First-principles data

Q: What does DFT (r2SCAN) give for the (11-22) surface of HfTi2Mo3C6 (space group P6322)?
A: The work function φ is 4.61 eV.

Task: estimate the DFT (r2SCAN) result for the (100) surface plane of orthorhombic BaLa<sub>2</sub>BC<sub>2</sub>O (space group Cmcm).
Answer: work function φ 1.66 eV

Q: What does DFT (r2SCAN) give for the (3-10) surface plane of triclinic Ti<sub>4</sub>N<sub>5</sub> (space group P-1)?
A: The work function φ is 3.79 eV.

Q: What does DFT (r2SCAN) give for the (331) surface plane of fluorite-type cobalt disilicide (no spin)?
A: The work function φ is 4.97 eV.
In experiments on CoSi2 (Fm-3m), the work function is 4.77 eV (photoemission in ultrahigh vacuum).